Calculated properties

Calculations on HfZrSn2Se8 (No. 2) with r²SCAN+D3(BJ) yield a crystallographic density Dx of 6.043 g cm⁻³, a mean nearest-neighbour distance of 2.682 Å, a lattice constant a of 7.225 Å, a b-axis lattice constant of 7.360 Å, a unit-cell edge length c of 7.571 Å and an average distance from Zr to its 6 nearest neighbors of 2.704 Å.
As measured, ScPtIn (P-62m) has a = 7.546, c = 3.483 Å (single crystal, single-crystal X-ray diffraction). Calculations on ScPtIn (No. 189) with r2SCAN yield a crystallographic density Dx of 10.12 g cm⁻³, a mean nearest-neighbour distance of 2.791 Å, a lattice constant a of 7.551 Å, a unit-cell edge length c of 3.537 Å and an average distance from the In site to its 10 nearest neighbors of 2.988 Å.
With r2SCAN, we obtain for BaMgGa (P4/nmm) a crystallographic density Dx of 4.178 g cm⁻³, a mean nearest-neighbour distance of 3.101 Å, a lattice constant a of 4.772 Å, a unit-cell edge length c of 8.076 Å and an average distance from the Ga site to its 4 nearest neighbors of 2.876 Å.
Calculations on SnGeSi8 (No. 8) with r2SCAN yield a crystallographic density Dx of 3.195 g cm⁻³, a mean nearest-neighbour distance of 2.377 Å, a lattice constant a of 13.06 Å, a b-axis lattice constant of 3.937 Å, a unit-cell edge length c of 9.654 Å and a ∠(a, c) of the conventional cell of 119.4 °.
Calculations on InAl3Sb4 (No. 8) with r2SCAN yield a crystallographic density Dx of 4.605 g cm⁻³, a mean nearest-neighbour distance of 2.686 Å, a lattice constant a of 14.70 Å, a b-axis lattice constant of 4.430 Å, a unit-cell edge length c of 7.679 Å and a ∠(a, c) of the conventional cell of 99.98 °.
With r²SCAN+rVV10, we obtain for CaVBr5Cl (No. 1) a crystallographic density Dx of 3.702 g cm⁻³, a mean nearest-neighbour distance of 2.474 Å, a lattice constant a of 6.360 Å, a b-axis lattice constant of 6.726 Å, a unit-cell edge length c of 6.756 Å and an average distance from the V site to its 6 nearest neighbors of 2.461 Å.
Experimentally, La2Hf2O7 (pyrochlore, Fd-3m) has a density of 7.84 g/cm³. Calculations on lanthanum hafnate (No. 12) with r2SCAN yield a crystallographic density Dx of 6.244 g cm⁻³, a mean nearest-neighbour distance of 2.045 Å, a lattice constant a of 7.124 Å, a b-axis lattice constant of 10.09 Å, a unit-cell edge length c of 5.624 Å and a ∠(a, c) of the conventional cell of 100.8 °.
Calculations on Sr2MgPbS4 (No. 10) with r2SCAN yield a crystallographic density Dx of 4.442 g cm⁻³, a mean nearest-neighbour distance of 2.852 Å, a lattice constant a of 7.104 Å, a b-axis lattice constant of 4.138 Å, a unit-cell edge length c of 7.213 Å and a ∠(a, c) of the conventional cell of 109.4 °.